First-principles data

compound  space group  system  theory  remark  calculated lowest direct bandgap [eV]  experiment
ZnMgSe<sub>2</sub>  R3m  (11-20) face, 8.2 Å thick layer  HSE  -  3.325  -
Ga<sub>2</sub>In<sub>4</sub>Se<sub>5</sub>S  Cm  2D slab, number of layers: 1  LDA  -  1.554  -
PbSb<sub>2</sub>Te<sub>4</sub>  R-3m  2D slab, number of layers: 1  r²SCAN  -  1.200  -
Cd<sub>2</sub>ZnMg<sub>3</sub>Te<sub>6</sub>  Cm  -  HSE06@PBE  -  2.086  -
monoclinic AlGaO<sub>3</sub>  C2/m  (100) face, 11.5 Å thick layer  PBE0@PBE  -  5.905  AlGaO3 (alloy, R-3c): band gap = 6.45 eV (film, XPS energy-loss onset)
Mg3HgSTe3  P3m1  (11-20) surface, 8.9 Å film  HSE06@PBE  -  2.435  -
CdCl<sub>2</sub> (cadmium chloride)  R-3m  2D slab, 3 monolayers  PBE+D3  -  3.658  bulk CdCl2 (R-3m): band gap = 6.4 eV (single crystal, near-normal-incidence reflectance)
MoWTe<sub>4</sub>  Cm  2D slab, 2 monolayers  HSE06@PBE  -  1.533  -
Al<sub>3</sub>B<sub>2</sub>P<sub>5</sub>  Imm2  (100) face, 5.4 Å thick layer  GGA-PBEsol  doubtful: the gap is so narrow that the bands may be crossed or inverted  0.116  -
Pb<sub>2</sub>SSe  Pmn2<sub>1</sub>  (100) face, 8.6 Å thick layer  LDA  -  1.015  bulk PbS0.5Se0.5 (alloy, Fm-3m): band gap = 0.33 eV (300 K)
AlGaN<sub>2</sub>  P4/mmm  -  r2SCAN+SOC  -  2.909  -
4H-Ge  P63/mmc  (0001) surface, 13.3 Å film, hydrogen-capped  HSE  -  0.785  -
Na<sub>3</sub>YCl<sub>6</sub> (sodium yttrium chloride)  R-3  (11-20) face, 14.1 Å thick layer  HSE06@PBE  -  6.073  -
BiSb3Se4Te2  Pm  -  PBEsol+D3  -  0.202  -
Sn<sub>3</sub>Ge  P3m1  (11-20) face, H-passivated thin film, t = 6.8 Å  r²SCAN  -  1.698  -
SnSiO<sub>4</sub>  Cmmm  (010) face, 12.9 Å thick layer  HSE  -  3.239  -
ZnBeO<sub>2</sub>  I-42d  (110) face, 6.0 Å thick layer  HSE06@PBE  -  4.790  -
PbSb2O6-type SrSb2O6  P-31m  (11-20) surface, 5.4 Å film  HSE  -  3.856  -
CdZn<sub>2</sub>Mg<sub>3</sub>O<sub>6</sub>  P31m  (10-10) face, 10.0 Å thick layer  GGA-PBEsol  -  1.760  -
YScN2  C2/m  (010) surface, 8.3 Å film  LDA  -  0.282  -
wurtzite gallium arsenide  P6<sub>3</sub>mc  (10-10) face, 13.7 Å thick layer  HSE06@PBE  -  1.498  bulk GaAs (zincblende, F-43m): band gap = 1.43 eV
ZnTe  F-43m  (110) surface, 4.4 Å film  RPBE+D3(BJ)  -  2.468  bulk ZnTe (cubic, F-43m): band gap = 2.26 eV (300 K)
GaIn<sub>2</sub>P<sub>2</sub>As  Imm2  (010) face, 12.3 Å thick layer  HSE06@PBE  -  1.577  -
BiSbSeTe<sub>2</sub>  R3m  2D slab, 3 monolayers  PBE+D3  -  0.315  -
In2AlP2As  Cm  -  PBE+D3  -  0.924  -
Cs3BrI2  Cmmm  (100) surface, 9.4 Å film  PBE0@PBE  -  4.940  -
Zn<sub>3</sub>MgO<sub>4</sub>  R3m  (11-20) face, 4.8 Å thick layer  HSEsol  -  3.396  Zn3MgO4 (alloy, P63mc): band gap = 3.83 eV (film, optical absorption)
zinc-blende indium phosphide  -  -  PBE0@PBE  -  2.170  band gap = 1.35 eV (sphalerite, at Γ)
Al<sub>2</sub>CS  R3m  (11-20) face, 3.5 Å thick layer  HSE06@PBE  -  2.706  -
In<sub>2</sub>BAlN<sub>4</sub>  I-4  -  PBE0+D4  -  3.334  -
vacancy-ordered double perovskite Cs2PtBr6  Fm-3m  (110) surface, 7.5 Å film  PBE0@PBE  -  3.465  bulk Cs2PtBr6 (Fm-3m): optical gap = 1.88 eV (powder)
wurtzite AlAs  P63mc  (10-10) surface, 3.4 Å film  RPBE  -  2.585  bulk AlAs (F-43m): smallest direct gap = 3.1 eV (0 K, at zone centre)